When the (010) surface of In4GaPAs4 (space group Imm2) (6.3 Å film) is calculated with PBEsol, the ionization potential (IP) is 4.85 eV. In experiments on SiO2 (amorphous), the ionisation energy is 9.4 eV. We ran HSE06@PBE on alpha-quartz SiO₂(0001) (11.0 Å thick film) and found that its ionization potential (IP) is 9.79 eV. When a 2D sheet of BN (space group Fmm2) (layer count 2) is calculated with LDA, the ionization potential (IP) is 6.05 eV. We ran HSE03 on a 2D sheet of Sb₄Se₅S and found that its ionization potential (IP) is 6.01 eV. We ran HSE06@PBE on a 2D sheet of Al₄In₂Te₃Se₃ (remark: doubtful) and found that its ionization potential (IP) is 5.81 eV. We ran PBE+D3 on a 2D sheet of BiSb₃SeTe₅ (space group Cm) (layer count 2) and found that its ionization potential (IP) is 4.75 eV. When a 2D sheet of SnPt₂SSe₅ (space group Cm) (1L) is calculated with PBE+D3(BJ) (remark: doubtful), the ionization potential (IP) is 5.49 eV. When alpha-PbO2-type GeO₂(100) (8.8 Å thick film) is calculated with revPBE, the ionization potential (IP) is 8.24 eV. When a sheet of SnGeTe2 is calculated with HSE06 (remark: doubtful), the ionization potential (IP) is 4.70 eV. When MgCdSe₂(112̄0) (space group P3m1) (4.3 Å thick film) is calculated with HSE06@PBE, the ionization potential (IP) is 6.70 eV. We ran PW91 on Si₃C₂Ge(110) (space group C222₁) (13.6 Å thick film) and found that its ionization potential (IP) is 4.78 eV. When a sheet of PtS2 (space group P-3m1) (1 layer) is calculated with LDA, the ionization potential (IP) is 6.26 eV. In experiments on CdF2 (Fm-3m), the ionisation energy is 11.7 eV (photoemission threshold, UPS). We ran r2SCAN+D3(BJ) on fluorite CdF₂(110) (space group Fm3̄m) (9.5 Å thick film) and found that its ionization potential (IP) is 7.60 eV. When MgZnO₂(112̄0) (space group R3̄m) (6.1 Å thick film) is calculated with PBE0@PBE, the ionization potential (IP) is 6.70 eV. In the lab, SnS2 (2H polytype, hexagonal layered, P-3m1) shows an ionisation energy of 6.44 eV (single crystal, (001) face, 300 K, XPS valence band and secondary electron cut-off). When the (001) surface of SnS2 (space group Fd-3m) (10.5 Å film) is calculated with HSE06@PBE, the ionization potential (IP) is 6.61 eV. When CsGaS₂-mC16(001) (11.0 Å thick film) is calculated with HSE06@PBE, the ionization potential (IP) is 6.05 eV. In experiments on the (110) surface of ZnS (F-43m), the ionisation energy is 7.5 eV ((110) face, photoemission). We ran LDA on cubic ZnS(110) (3.8 Å thick film) and found that its ionization potential (IP) is 6.12 eV. We ran PBE on t-HfO₂(100) (8.9 Å thick film) and found that its ionization potential (IP) is 5.28 eV. We ran LDA on the (100) surface of K4NaCl5 (space group C2/m) (19.1 Å film) and found that its ionization potential (IP) is 4.56 eV. We ran HSE06@PBE on the (010) surface of HfZrO4 (space group P21/m) (7.2 Å film) and found that its ionization potential (IP) is 7.17 eV. In experiments on the (111) surface of Cu2O (Pn-3m), the ionisation energy is 5.78 eV ((111) face, 90 K, 6 eV laser photoemission). We ran HSEsol on the (111) surface of Cu2O (space group Pn-3m) (12.2 Å film) and found that its ionization potential (IP) is 5.75 eV. When Ti₃Pt₃Ge₂Si(100) (space group I4̄m2) (8.4 Å thick film) is calculated with PBE, the ionization potential (IP) is 4.26 eV. We ran PBE on the (001) surface of rock-salt SrO (space group Fm-3m) (7.8 Å film) and found that its ionization potential (IP) is 3.58 eV. When the (100) surface of ZrSi3O8 (space group Cmmm) (9.1 Å film) is calculated with PBEsol, the ionization potential (IP) is 6.85 eV.